Calculated properties

Q: What does MACE-MPA-0 (machine-learned potential) give for La2ZnHfO6 in Fm-3m, #225?
A: The volume is 13 Å³/atom.

Q: What does PBE give for MgCd3S4 in Amm2, #38 (-3% [001] uniaxial strain)?
A: The lattice constant a is 4.200 Å, the lattice constant b is 8.390 Å, the lattice constant c is 11.35 Å, the density is 4.066 g/cm³, the mean distance to the nearest neighbour is 2.511 Å and the shortest distance from Mg to its first shell of neighbours is 2.474 Å.

Q: What does PBEsol+U give for SrCeO3 in P3m1, #156 (-3% biaxial strain parallel to (0001))?
A: The volume is 15 Å³/atom.

Q: What does GW (G₀W₀@LDA) give for Zn3SeTe2 in P3m1, #156?
A: The theoretical smallest direct gap is 1.382 eV.

Task: estimate the r2SCAN result for CdTe (+1.5% biaxial (001) strain at constant perpendicular cell length).
Answer: mean distance to the nearest neighbour 2.868 Å, shortest distance from Te to its first shell of neighbours 2.868 Å and longest distance from Te to its first shell of neighbours 2.868 Å

Q: What does GFN1-xTB (tight binding) give for Ga3AlAs4 in Pm, #6 (shear strain of +3% between the [001] and [100] directions)?
A: The energy relative to the unstrained cell is 1.476 meV/atom and the shear stress is 0.688 GPa.

Task: estimate the WC result for CuBiOTe in P4/nmm, #129 (+1% biaxial strain parallel to (001)) (remark: doubtful).
Answer: density of states within about 0.2 eV of the Fermi level 0.103 states/eV per atom

Q: What does rSCAN give for HfTi4N5 in I4/m, #87?
A: The density of states within about 0.2 eV of the Fermi level is 0.439 states/eV per atom.

Q: What does SevenNet-0 (machine-learned potential) give for CoIrPt2CuAl5 in Pm, #6?
A: The lowest optical phonon at the zone centre (negative if imaginary) is 43.58 cm⁻¹.

Task: estimate the PBE result for GeSi4C5 in R3m, #160.
Answer: formation energy -0.1 eV/atom

Experiment gives RbI (rocksalt, Fm-3m) at ambient pressure a band gap of 6.1 eV.
Q: What does GW (G₀W₀@PBE) give for RbI in P6_3/mmc, #194 (pressure: 1 GPa, input structure: P63/mmc)?
A: The theoretical smallest direct gap is 5.869 eV.

Q: What does PBEsol give for MgNi2O3 in P-3m1?
A: The lattice constant a is 2.971 Å, the lattice constant c is 7.113 Å, the density is 5.793 g/cm³, the mean distance to the nearest neighbour is 2.084 Å, the shortest distance from Mg to its first shell of neighbours is 2.084 Å and the longest distance from Mg to its first shell of neighbours is 2.084 Å.

Measurements on FeVO4 (P-1) find a formation enthalpy of -2.0072 eV/atom (298 K).
Q: What does PBEsol give for FeVO4 in Cmmm, #65?
A: The formation energy is -1.9 eV/atom.

Task: estimate the PBEsol result for a sheet of PbBi2Te4.
Answer: mean distance to the nearest neighbour 3.107 Å, height between the outermost atoms 11.26 Å, lattice constant a 4.392 Å and mean distance from the Pb site to its 6 nearest neighbours 3.193 Å

Q: What does PET-OMat-S (machine-learned potential) give for HfTa2Si6 in C222 (+2.4% biaxial strain in the (010) plane)?
A: The volume is 16 Å³/atom.

Q: What does SevenNet-l3i5 (machine-learned potential) give for Ni7AuIn4 in P2/m, #10?
A: The lowest optical phonon at the zone centre (negative if imaginary) is 17.66 cm⁻¹.

Q: What does rVV10 give for ScBP2 in P-3m1, #164?
A: The density of states within about 0.2 eV of the Fermi level is 0.266 states/eV per atom.

Q: What does PBE give for LaAgO3 in R-3c (started as R3c) (remark: doubtful)?
A: The density of states within about 0.2 eV of the Fermi level is 0.199 states/eV per atom.

Q: What does PBE give for W5Mo2 in I4/mmm, #139 (+1.2% biaxial strain parallel to (001))?
A: The density of states within about 0.2 eV of the Fermi level is 0.525 states/eV per atom, the energy relative to the unstrained cell is 7.597 meV/atom and the mean in-plane stress, positive in tension is 6.381 GPa.

Q: What does PBEsol give for Ta2Mo3Co3 in Amm2, #38 (external pressure of 6 GPa)?
A: The volume is 14 Å³/atom.

Q: What does HSE06@PBE give for GaBNP in P-6m2, #187 (remark: doubtful: the step to a band edge, which was taken from another method's bands, may not hold here)?
A: The theoretical band gap is 1.7 eV.

Q: What does PBE give for Ga2PSb in P4/mmm, #123?
A: The density of states within about 0.2 eV of the Fermi level is 0.566 states/eV per atom.

As measured, unstrained BN (hexagonal, AA' stacking, P63/mmc) has a highest zone-centre phonon of 1366 cm⁻¹ (Raman spectroscopy).
Q: What does r2SCAN give for w-BN in P63mc (+2% uniaxial strain along [0001]) (remark: without LO-TO splitting)?
A: The highest zone-center phonon frequency is 1131 cm-1.

Task: estimate the PET-MAD-S 1.6 (machine-learned potential) result for PbCd2Se3 in P-3m1, #164.
Answer: bulk modulus 59 GPa